First-principles data

Calculations on ThTi2O6 [C2/c] with r2SCAN meta-GGA yield a compression modulus of 175 GPa.
Calculations on Ti₃Ru intermetallic [Fm-3m, No. 225] with r2SCAN meta-GGA yield a compression modulus of 157 GPa.
Calculations on Y3ScO6 [R3] with r²SCAN+rVV10 yield a compression modulus of 157 GPa.
With r2SCAN meta-GGA, we obtain for RbReO4 [I41/a] a compression modulus of 22 GPa. In experiments on RbReO4 (I41/a), the bulk modulus is 19.5 GPa (synchrotron powder XRD in a diamond-anvil cell).
Calculations on GeF4 [I-43m] with r²SCAN+rVV10 yield a compression modulus of 14 GPa.
With r²SCAN+rVV10, we obtain for Y2PbTe [R-3m] a compression modulus of 58 GPa.
Calculations on BaMg₂F₆ (barium magnesium fluoride) [Pnma, No. 62] with r2SCAN meta-GGA yield a compression modulus of 67 GPa.
With r2SCAN meta-GGA, we obtain for CoRhAs (cobalt rhodium arsenide) [Pnma, No. 62] a compression modulus of 203 GPa.
Calculations on BaMg2Sb2O8 [R-3] with r2SCAN meta-GGA yield a compression modulus of 51 GPa.
With r2SCAN meta-GGA, we obtain for scheelite-type HoVO₄ a compression modulus of 164 GPa. Experiment gives HoVO4 (I41/a) a bulk modulus of 160 GPa (powder, high-pressure XRD in argon).
With r²SCAN+rVV10, we obtain for CaY3Pt2 [Pmc21] a compression modulus of 69 GPa.
With r2SCAN meta-GGA, we obtain for Ti₂Nb₃B₆ (titanium niobium boride) [Cmmm, No. 65] a compression modulus of 259 GPa.
Calculations on Nb₄AlC₂ (niobium aluminum carbide) [P6₃/mmc, No. 194] with DFT (PBEsol) yield a compression modulus of 207 GPa.
Calculations on La₄Cu₂F (lanthanum copper fluoride) [I4/mmm, No. 139] with r2SCAN meta-GGA yield a compression modulus of 53 GPa.
With r²SCAN+rVV10, we obtain for CuAu-type LiBi a compression modulus of 39 GPa.
With r2SCAN meta-GGA, we obtain for As1 Bi1 Cd2 O6 [Cmc2₁, No. 36] a compression modulus of 69 GPa.